Simulation summary

When Cu<sub>2</sub>Hg<sub>2</sub>Sc<sub>2</sub>TeS<sub>5</sub> [No. 1] is calculated with r2SCAN meta-GGA, the cell volume per atom is 24 A^3/atom.

We ran HSE06 hybrid DFT on potassium niobate (KNbO<sub>3</sub>) [No. 38] (-1.6% biaxial strain in the (010) plane) and found that its computed lowest direct bandgap is 4.449 eV.

We ran r2SCAN meta-GGA on Al<sub>2</sub>AsSb [No. 31] (remark: without LO-TO splitting) and found that its ω<sub>max</sub>(Γ) is 357 cm-1.

We ran GGA-PBEsol on TaNbMoAl [No. 99] and found that its DOS within ~0.2 eV of E<sub>F</sub> is 0.648 states/eV per atom, its mean Fermi velocity ⟨v<sub>F</sub>⟩ is 3.484 10⁵ m/s, its Voigt–Reuss–Hill shear modulus is 77.25 GPa, its Young's modulus E in the Hill approximation is 204.3 GPa, its c<sub>11</sub> is 270.1 GPa and its c<sub>12</sub> is 156.9 GPa.

When Ge2Sn3S4Se6 [P3m1] is calculated with r2SCAN+D3(BJ), the cell volume per atom is 24 A^3/atom.

We ran MACE-MPA-0 (machine-learned potential) on CdSiPBi [I212121] (remark: doubtful: it relaxed to a cell whose proportions differ from the given one's by over 8%) and found that its cell volume per atom is 27 A^3/atom.

When Ti<sub>6</sub>PdIn [No. 200] is calculated with GGA-PBEsol (remark: without LO-TO splitting), the ω<sub>max</sub>(Γ) is 304 cm-1.

When Nd<sub>3</sub>SrN [No. 221] is calculated with PET-OMat-S (machine-learned potential), the E<sub>f</sub> is -0.4 eV/atom.

We ran r2SCAN meta-GGA on CaIn<sub>2</sub>PbI<sub>6</sub> [No. 146] and found that its directionally averaged hole effective mass (harmonic mean) is 2.270 m_0 and its highest phonon frequency at q = 0 for the cell used in the calculation is 157.5 cm-1.

When YScF<sub>6</sub> [No. 225] is calculated with mBEEF, the E<sub>f</sub> is -4.3 eV/atom.

When TiCrSe<sub>2</sub> [No. 162] is calculated with HSE06 hybrid DFT (remark: doubtful), the largest on-site spin moment is 3.762 μB.

When HfTa<sub>3</sub>Rh<sub>4</sub> [No. 8] (-0.8% biaxial strain in the (001) plane) is calculated with HSE06 hybrid DFT, the DOS within ~0.2 eV of E<sub>F</sub> is 0.513 states/eV per atom.

We ran HISS on Zr<sub>3</sub>Ti<sub>3</sub>Ge<sub>2</sub>As [No. 189] (-1% biaxial strain in the (0001) plane) and found that its computed band-gap energy is 0.0 eV.

When CdZnTe<sub>2</sub> [No. 156] is calculated with GGA-PBEsol, the cell volume per atom is 31 A^3/atom.

When ZnO [F-43m] (-2.4% uniaxial strain along [110]) is calculated with DFT-LDA, the cell volume per atom is 11 A^3/atom. Experiment gives unstrained ZnO (P63mc) a volume of 11.80 Å³/atom (diffraction).

We ran PBEsol+DMFT on C15 HfNi<sub>2</sub> [No. 227] and found that its computed band-gap energy is 0.0 eV.

We ran r2SCAN+D3(BJ) on Li<sub>2</sub>TeIBr<sub>5</sub> [No. 8] (remark: without LO-TO splitting) and found that its ω<sub>max</sub>(Γ) is 272 cm-1.

We ran r2SCAN meta-GGA on TaNbCuAl3 [R3m] (+1% uniaxial strain along [1-100]) (remark: without LO-TO splitting) and found that its ω<sub>max</sub>(Γ) is 540 cm-1.

When PbTi<sub>2</sub>O<sub>5</sub> [No. 59] (at 4.5 GPa) is calculated with r2SCAN meta-GGA, the frequency of the lowest Γ-point optical mode (negative values denote imaginary frequencies) is 32.35 cm-1, the average high-frequency dielectric constant is 5.815 and the zero-frequency electronic refractive index (directional average) is 2.411.

We ran GGA-PBEsol on LiHgBiF<sub>6</sub> [No. 143] and found that its Debye temperature (elastic) is 266.9 K.

When rhombohedral LaAlO3 [R-3c] (-1.2% uniaxial strain along [1-100]) is calculated with r2SCAN meta-GGA, the lattice parameter along the a axis is 5.325 Å, the lattice parameter c is 13.16 Å, the calculated density is 6.545 g/cm^3, the nearest-neighbor distance averaged over all atoms is 2.019 Å, the shortest O–neighbor distance in the first coordination shell is 1.891 Å and the distance from oxygen to the furthest atom in its first coordination sphere is 1.905 Å. When unstrained LaAlO3 (R-3c) is measured, a = 5.36, c = 13.086 Å (diffraction). When unstrained LaAlO3 (perovskite, R-3c) is measured, the density is 6.532 g/cm³ (from unit-cell volume).

We ran r2SCAN meta-GGA on ZrTi<sub>2</sub>Al<sub>4</sub> [No. 139] and found that its E<sub>f</sub> is -0.5 eV/atom.

When BaSe3 [P4/mbm] is calculated with PET-OMat-S+D3(BJ) (machine-learned potential), the Debye temperature (elastic) is 220.1 K.

When Ti<sub>5</sub>Si [No. 65] is calculated with PET-OMAD-S (machine-learned potential), the E<sub>f</sub> is -0.3 eV/atom.